LDA run on aluminium (Al), substitutional Sn (SnAl), 1/27 substitution finished: density of states within about 0.4 eV of the Fermi level = 0.448 states/eV per atom
GGA-PBE run on Ni3IrGe2Si2 [I4mm] finished: density of states within about 0.4 eV of the Fermi level = 0.247 states/eV per atom
r²SCAN run on ThCr2Si2-type LaCo2P2 [I4/mmm] finished: density of states within about 0.4 eV of the Fermi level = 0.615 states/eV per atom, spin polarisation near the Fermi level = 27.42 %, largest spin moment on one atom = 0.552 μB; vs experiment: ordered moment 0.46 μB (single crystal, for Co, 2 K, spontaneous magnetisation per Co)
r²SCAN run on Ga2Al2N3Sb [Pm] finished: density of states within about 0.4 eV of the Fermi level = 0.089 states/eV per atom
GGA-PBE run on MgLaGa [P31m], Li substituting for Mg, 1 in 9 finished: density of states within about 0.4 eV of the Fermi level = 0.524 states/eV per atom
GGA-PBE run on platinum ditelluride (PtTe2) [P-3m1], neutral vacant Pt site (VPt), 27-atom supercell finished: density of states within about 0.4 eV of the Fermi level = 0.427 states/eV per atom
GGA-PBEsol run on columbium (Nb), neutral N interstitial defect (N_i), 32-atom supercell finished: density of states within about 0.4 eV of the Fermi level = 1.122 states/eV per atom
GGA-PBEsol run on BaPd2As2 [P4/mmm], K on the Ba site (KBa), x_K = 25% finished: density of states within about 0.4 eV of the Fermi level = 0.571 states/eV per atom
GGA-PBE run on SiSn [P1], P on the Si site (PSi) (site 4 of 4), 1/16 substitution (remark: doubtful) finished: density of states within about 0.4 eV of the Fermi level = 0.152 states/eV per atom
optB88-vdW run on GeSi9C2 [Cm], Al substituting for Si (site 4 of 9), 1 in 18 finished: density of states within about 0.4 eV of the Fermi level = 0.119 states/eV per atom
TPSS run on TaWMo2P4 [Pmm2], B on the P site (BP) (next to 2 Mo and 4 Ta), x_B = 25% finished: density of states within about 0.4 eV of the Fermi level = 0.400 states/eV per atom
GGA-PBE run on PtNiGe [I-4m2], Zn on the Ni site (ZnNi), x_Zn = 20% finished: density of states within about 0.4 eV of the Fermi level = 0.379 states/eV per atom
PBE+D3(BJ) run on NbWS3Te [P3m1], As on the S site (AsS) (site 1 of 3), 1/12 substitution (remark: doubtful) finished: density of states within about 0.4 eV of the Fermi level = 0.498 states/eV per atom
GGA-PBE run on Si2GeSn [R3m] finished: density of states within about 0.4 eV of the Fermi level = 0.091 states/eV per atom
r2SCAN+D3(BJ) run on CdSn5O6 [Pmm2], N on the O site (NO) (site 2 of 4), x_N = 16.7% finished: density of states within about 0.4 eV of the Fermi level = 0.129 states/eV per atom
GGA-PBE run on WReO6 [P4/mmm], Nb on the W site (NbW), 1/4 substitution finished: density of states within about 0.4 eV of the Fermi level = 0.148 states/eV per atom
LDA run on W2MoSi6 [Fmmm] finished: density of states within about 0.4 eV of the Fermi level = 0.124 states/eV per atom
r²SCAN run on HfZrN [Pmn2_1], neutral vacant Hf site (VHf), 24-atom supercell finished: density of states within about 0.4 eV of the Fermi level = 0.515 states/eV per atom
r²SCAN run on Pb2ZrTaO6 [P4/mmm] finished: density of states within about 0.4 eV of the Fermi level = 0.385 states/eV per atom
AM05 run on Pt [Fm-3m] (remark: doubtful) finished: density of states within about 0.4 eV of the Fermi level = 1.559 states/eV per atom
revTPSS run on 1T-PtSe2 [P-3m1] finished: density of states within about 0.4 eV of the Fermi level = 0.241 states/eV per atom
GGA-PBE run on TaNbN [P3m1], neutral C interstitial, 27-atom cell finished: density of states within about 0.4 eV of the Fermi level = 0.445 states/eV per atom
GGA-PBEsol run on Ni3PtGeSi3 [Pm] finished: density of states within about 0.4 eV of the Fermi level = 0.322 states/eV per atom
LDA run on WMo3STe7 [Pm], Cl on the S site (ClS), 1/4 substitution finished: density of states within about 0.4 eV of the Fermi level = 0.352 states/eV per atom